{"formula": "La6In2O", "sg": "Fm-3m", "xc": "r2SCAN meta-GGA", "magnetic moment per atom [μB/atom]": 0.00}
{"formula": "magnesium germanium arsenide", "sg": "I-42d", "xc": "PBEsol-1/2", "DFT-1/2 band gap Eg (PBEsol functional) [eV]": 1.55}
{"formula": "KAu4Sn2(310) slab", "sg": "I-4c2", "xc": "r2SCAN meta-GGA", "E_vac − EF [eV]": 3.82}
{"formula": "MgMn5O8", "sg": "I-4m2", "xc": "HSE06 hybrid DFT", "computed VBM–CBM gap [eV]": 2.96}
{"formula": "cobalt distannide", "sg": "I4/mcm", "xc": "r2SCAN meta-GGA", "computed VBM–CBM gap [eV]": 0.00}
{"formula": "α-FeB2O4", "xc": "r2SCAN meta-GGA", "magnetic moment per atom [μB/atom]": 0.00}
{"formula": "MoCrC", "sg": "P21/c", "xc": "DFT (PBEsol)", "magnetic moment per atom [μB/atom]": 0.00}
{"formula": "germanium telluride", "sg": "Pnma", "xc": "HSE06 hybrid DFT", "computed VBM–CBM gap [eV]": 0.64, "measured": "GeTe (amorphous): optical gap 0.7 eV (298 K, Tauc extrapolation, optical absorption)"}
{"formula": "C54 titanium digermanide", "xc": "r2SCAN+rVV10", "modulus of rigidity [GPa]": 95, "modulus of elasticity [GPa]": 228}
{"formula": "Sr4TmO(BO3)3", "sg": "Cm", "xc": "r2SCAN+rVV10", "ΔHf [eV/atom]": -3.22}
{"formula": "Nb3Mo2Ru(110) slab", "sg": "P4/mmm", "xc": "r2SCAN meta-GGA", "E_surf [J/m²]": 2.70}
{"formula": "Zr2CuGe4", "sg": "Cmcm", "case": "(041) surface", "xc": "r2SCAN meta-GGA", "E_surf [J/m²]": 1.45}
{"formula": "GeVTe6", "sg": "C2/m", "xc": "r2SCAN+rVV10", "density ρ [g/cm³]": 6.24, "formation energy with respect to competing phases [meV atom⁻¹]": 31, "atomisation energy per atom [eV/atom]": 3.17}
{"formula": "SrGaAlS4", "sg": "Fddd", "xc": "r2SCAN+U ΔSCF, scaled to measurement", "estimated lowest 4f→5d absorption energy of Ce³⁺ [eV]": 3.06}
{"formula": "Co3FeO8", "sg": "Immm", "xc": "r2SCAN meta-GGA", "magnetic moment per atom [μB/atom]": 0.42}
{"formula": "orthorhombic antimony selenide(301) slab", "xc": "r2SCAN+rVV10", "E_surf [J/m²]": 0.26}
{"formula": "α-germanium", "xc": "r2SCANh", "magnetic moment per atom [μB/atom]": 0.00}
{"formula": "Hg3SiO2F6", "sg": "P-3m1", "xc": "HSE06+D3", "ΔHf [eV/atom]": -1.95}
{"formula": "Li2Mn5F12", "sg": "P21/c", "xc": "r2SCAN+U", "B0 [GPa]": 81}
{"formula": "HfTi3C2", "sg": "R-3m", "xc": "r2SCAN meta-GGA", "volume per atom [A^3/atom]": 14.0}
{"formula": "alpha-Al4SiC4", "xc": "G0W0 from r2SCAN", "computed spin-orbit-corrected G0W0 minimum direct gap [eV]": 2.92, "computed energy difference between the lowest direct and fundamental quasiparticle gaps (G₀W₀ including spin–orbit coupling) [eV]": 0.71}
{"formula": "MgCuAs", "sg": "Pnma", "xc": "r2SCAN+rVV10", "volume per atom [A^3/atom]": 16.1, "measured": "volume 16.40 Å³/atom (diffraction)"}
{"formula": "Ga24ZrGe5O48", "sg": "P2/m", "xc": "r2SCANh", "computed energy gap including spin-orbit interaction [eV]": 4.12, "density ρ [g/cm³]": 5.65, "formation energy with respect to competing phases [meV atom⁻¹]": 15}
{"formula": "Bi2Au4O5(101) slab", "sg": "Pnna", "xc": "r2SCAN meta-GGA", "ionisation energy [eV]": 4.68}
{"formula": "dizirconium silicide(332) slab", "sg": "I4/mcm", "xc": "DFT (PBEsol)", "E_vac − EF [eV]": 3.96}
{"formula": "La8P4S3", "sg": "R-3m", "xc": "r2SCAN+rVV10", "ΔHf [eV/atom]": -1.98}
{"formula": "V7W", "sg": "R-3m", "xc": "r2SCAN meta-GGA", "ΔHf [eV/atom]": -0.02}
{"formula": "Cs2SiCl6", "sg": "Fm-3m", "xc": "r2SCAN+rVV10", "magnetic moment per atom [μB/atom]": 0.00}
{"formula": "Ca3La4O9(201) slab", "sg": "Cc", "xc": "r2SCAN meta-GGA", "E_surf [J/m²]": 1.06}
{"formula": "ZnHfN2", "sg": "Pna21", "xc": "r2SCAN+rVV10", "volume per atom [A^3/atom]": 13.3}
{"formula": "βII-lithium orthovanadate", "xc": "QSGW with the vertex", "fundamental gap from vertex-corrected quasiparticle self-consistent GW [eV]": 7.52, "vertex-corrected QSGW direct band gap [eV]": 7.58, "measured": "optical gap 3.87 eV (single crystal, UV-visible transmission edge)"}
{"formula": "LiCuIn2Te4", "sg": "I-4", "xc": "HSE06+D3", "computed VBM–CBM gap [eV]": 1.79}